Benchmark for r-BN (R3m)

Highest zone-center phonon (calculated without LO-TO splitting): calculated: GFN1-xTB (tight binding) 1255 cm⁻¹; r²SCAN+rVV10 1364 cm⁻¹; r²SCAN+D4 1375 cm⁻¹; rev-vdW-DF2 1344 cm⁻¹; r²SCAN 1370 cm⁻¹; LDA 1390 cm⁻¹; optB86b-vdW 1341 cm⁻¹; vdW-DF-cx 1387 cm⁻¹ | measured: 1366 cm⁻¹ (rhombohedral, ABC stacking, powder, Raman spectroscopy)
Band gap: calculated: MN12-SX 5.40 eV; r²SCAN 4.65 eV; GGA-PBEsol 3.99 eV; G0W0 with spin-orbit coupling 6.43 eV; rMGGAC 5.05 eV; GW (G0W0@r²SCAN) 6.43 eV; GFN1-xTB (tight binding) 4.03 eV; GGA-PBE 4.10 eV; mTASK 6.10 eV; LDA 3.92 eV; GW (G0W0@PBE) 5.69 eV; MS2 4.49 eV; LDA (VWN) 3.92 eV; HSE 5.40 eV | measured: 5.95 eV (optical gap, 3-layer polytype, 8 K, micro-photoluminescence)
Lattice constant a: calculated: rVV10 2.516 Å; r²SCAN+rVV10 2.5 Å; rev-vdW-DF2 2.512 Å | measured: 2.504 Å (r-BN); 2.498 Å (rhombohedral); 2.504 Å (3-layer polytype, powder XRD); 2.507 Å (rhombohedral)
Formation energy: calculated: rev-vdW-DF2 -1.368 eV/atom; r²SCAN+rVV10 -1.41 eV/atom; r²SCAN -1.38 eV/atom; r²SCAN+D4 -1.402 eV/atom; rVV10 -1.331 eV/atom; LDA -1.55 eV/atom; optB86b-vdW -1.35 eV/atom; HSE06+D3 -1.355 eV/atom | measured: -247.6 kJ/mol, or -1.283 eV/atom (formation enthalpy, r-BN (rhombohedral), 298 K, derived from measured w-BN to r-BN transformation enthalpy, transformation enthalpy calorimetry)
Density: calculated: r²SCAN 2.22 g/cm³; rVV10 2.268 g/cm³; HSE06+D3 2.34 g/cm³; r²SCAN+rVV10 2.34 g/cm³; r²SCAN+D4 2.32 g/cm³; optB86b-vdW 2.32 g/cm³; rev-vdW-DF2 2.321 g/cm³ | measured: 2.25 g/cm³ (rhombohedral); 2.29 g/cm³ (r-BN); 2.276 g/cm³ (rhombohedral)
Lattice constant c: calculated: rev-vdW-DF2 9.735 Å; r²SCAN+rVV10 9.757 Å | measured: 10.01 Å (rhombohedral, hexagonal axes); 10 Å (r-BN, 298 K, X-ray structural analysis); 9.998 Å (3-layer polytype, powder XRD)